DFT results

## rhombohedral H6VO3F3 (R3m)
hybrid DFT (HSE06) results
calculated Eg: 3.48 eV

## tetragonal TiSrO3 (I4/mcm), (001) in-plane biaxial strain of -2%
PBEsol0 results
calculated Eg: 4.23 eV
experiment: unstrained TiSrO3 (perovskite, I4/mcm): band gap = 3.22 eV (single crystal, 8 K, photoluminescence)

## HfCrPt6 (P4/mmm)
r²SCAN-L results
calculated Eg: 0.00 eV

## β-InSe, +2% uniaxial strain parallel to [0001]
GW (G0W0 from HSE06) results
calculated Eg: 1.72 eV
experiment: InSe (P63/mmc): band gap = 1.34 eV (as the energy of the lowest free exciton, at 17 K, by optical absorption, on a single crystal)

## LiAg4Zn4 (I4/mmm)
DFT (PBEsol) results
calculated Eg: 0.00 eV

## rhombohedral NiPt3Te8 (R-3m), cell parameters taken from Pt3NiSe8
r²SCAN+D3(BJ) results
calculated Eg: 0.00 eV

## monoclinic AlGa2B2As5 (Cm), (010) in-plane biaxial strain of +0.5%
hybrid DFT (HSE06) results
calculated Eg: 1.16 eV

## Nb3Zr2W3 (Immm)
hybrid DFT (HSE06) results
calculated Eg: 0.00 eV